Compound, Space group, System, Theory, Result, experiment
AlAgC2O6, R-3, -, BLYP, heat of formation -1.66 eV/atom, -
HfAl2CaO6, I-42m, -, SevenNet-l3i5 (machine-learned potential), min. optical phonon freq. at Γ (imag. as negative) -232.1 cm⁻¹, -
fcc Pt, -, -, GFN1-xTB (tight binding), mean atomic volume 17.3 Å^3/atom, volume = 15.09 Å³/atom (diffraction)
GaAl4InN6, P3m1, -, DFT-LDA, hole eff. mass (directional harmonic avg.) 0.793 m_0, -
Ca3BiTaO7, I4mm, -, DFT (PBE), volumetric mass density 4.929 g cm⁻³; mean nearest-neighbour distance 2.109 Å; cell parameter a 3.877 Å; cell parameter along the c axis 27.89 Å; ⟨d⟩ from the Ta site to its 6 NNs 1.967 Å, -
InScO3, Cm, -, MACE-MPA-0 (machine-learned potential), heat of formation -2.64 eV/atom, -
Al2GaBN4, Fmm2, -, PET-MAD-S 1.6 (machine-learned potential), incompressibility 221 GPa, -
A-La2O3, -, (0001)-plane biaxial strain: +1.6%, DFT (PBEsol), calculated band gap 3.62 eV, "unstrained La2O3 (P-3m1): band gap = 6.0 eV (indirect, approximate)"